Calculated properties

With hybrid DFT (HSE06), we obtain for rutile FeF2 (space group P42/mnm) (+3.38% shear strain between [110] and [001]) (remark: doubtful: the step to a band edge, which was taken from another method's bands, may not hold here) a theoretical bandgap of 3.56 eV. With SevenNet-l3i5 (machine-learned potential), we obtain for epsilon-Cu3Sn (space group Pmmn, orthorhombic) (+3.6% biaxial strain in the (001) plane, other dimensions held) a strain energy of 25.45 meV per atom and a mean in-plane stress σ∥ (positive = tensile) of 7.138 GPa. With SevenNet-l3i5 (machine-learned potential), we obtain for BaSrRu2O6 (space group Imm2) (+2% biaxial strain in the (001) plane) a mean atomic volume of 13.3 Å³/atom. With TPSS, we obtain for FePd (space group P63/mmc, hexagonal) a magnetization M of 1.61 μB per atom. Experimentally, Fe0.5Pd0.5 (alloy, Fm-3m) has a saturation moment per atom of 1.604 μB. With DFT-PBEsol, we obtain for Mo2NbCN2 (space group Pm, monoclinic) a shortest N nearest-neighbour distance of 1.970 angstrom and a d_max from N to its first coordination shell of 2.155 angstrom. Calculations on Co4GeSi3 (space group R3, rhombohedral) with PET-OMAD-S (machine-learned potential) yield a lowest zone-centre optic mode frequency (negative when imaginary) of 171.5 cm^-1. Calculations on BaTi2SnO6 (space group P4/mmm) with MACE-MPA-0+D3(BJ) (machine-learned potential) yield a bulk elastic modulus of 182 GPa. With PET-OMAD-S (machine-learned potential), we obtain for HfTiTaN3 (space group P3m1, trigonal) a bulk elastic modulus of 281 GPa. With GFN1-xTB (tight binding), we obtain for GeSi5N8 (space group Pm, monoclinic) (+1.5% biaxial strain in the (001) plane, other dimensions held) a theoretical bandgap of 3.58 eV. Calculations on InTlS2-III (space group P63/mmc, hexagonal) with B3LYP yield a theoretical lowest direct bandgap of 2.329 eV. As measured, InTlS2 (monoclinic layered, C2/c) has a smallest direct gap of 2.28 eV (300 K, optical measurements). With DFT-PBEsol, we obtain for cubic Laves phase LaAl2 (space group Fd-3m, cubic) (at 4.5 GPa) a lowest zone-centre optic mode frequency (negative when imaginary) of 112.5 cm^-1. With MACE-MPA-0+D3(BJ) (machine-learned potential), we obtain for Pb3ZrTi2O9 (space group Cmmm, orthorhombic) a mean atomic volume of 13.2 Å³/atom.